Simulation summary

According to PBEsol, lithium aluminum selenide (LiAlSe2) (I-42d) has a mean atomic volume of 22.9 Å³ per atom. At the PET-MAD-S 1.6 (machine-learned potential) level, Cd3Y4Ag (P4/mmm) shows a mean atomic volume of 25.5 Å³ per atom. According to MACE-MPA-0 (machine-learned potential), SrCuBi (P63/mmc) has a mean atomic volume of 28.0 Å³ per atom. According to r2SCAN+rVV10, Sn2Te3 (C2/m) has a mean atomic volume of 31.8 Å³ per atom. At the r²SCAN level, MgYSc (P4/nmm) shows a mean atomic volume of 26.8 Å³ per atom. At the r²SCAN level, Ga8NAs7 (R3) shows a mean atomic volume of 19.6 Å³ per atom. At the PBEsol level, TaTi3Cu3 (P6mm) shows a mean atomic volume of 14.4 Å³ per atom. At the PBEsol level, Mn6Sn2CN (C2/m) shows a mean atomic volume of 12.2 Å³ per atom. According to PET-OMat-S (machine-learned potential), Y3Ir2AgIn3 (P-62m) has a mean atomic volume of 22.1 Å³ per atom. According to r²SCAN, barium zincate (BaZnO2) (P3121) has a mean atomic volume of 16.8 Å³ per atom. In the lab, it shows a volume of 16.84 Å³/atom (diffraction). At the r2SCAN+rVV10 level, Ti3VRu8Ni4 (I4/mmm) shows a mean atomic volume of 12.9 Å³ per atom. At the PBEsol level, CuHg2BSe4 (C2) shows a mean atomic volume of 21.9 Å³ per atom.